Computed values

At the r2SCAN level, ceria (cerium(IV) oxide) shows an electronic permittivity by r2SCAN of 6.90. When CeO2 (Fm-3m) is measured, the electronic permittivity is 5.31 (fluorite).
At the r2SCAN level, thortveitite-type dimagnesium diphosphate shows an electronic permittivity by r2SCAN of 2.63.
According to r2SCAN, Cs4ICl3 (Im-3m) has an electronic permittivity by r2SCAN of 2.86.
At the r2SCAN level, LuKO2 (R-3m, No. 166) shows an electronic permittivity by r2SCAN of 3.43.
According to r2SCAN, titanium(IV) oxychloride (Imm2, No. 44) has an electronic permittivity by r2SCAN of 4.29.
According to r2SCAN, β-oxovanadium(V) phosphate (Pnma, No. 62) has an electronic permittivity by r2SCAN of 4.12.
According to r2SCAN, chalcopyrite copper aluminium disulphide (I-42d, No. 122) has an electronic permittivity by r2SCAN of 5.92.
According to r2SCAN, AlPO4 (Cmcm) has an electronic permittivity by r2SCAN of 2.81. In experiments on AlPO4 (P3221), the electronic permittivity is 2.35 (along c, optical value quoted from Weber's handbook).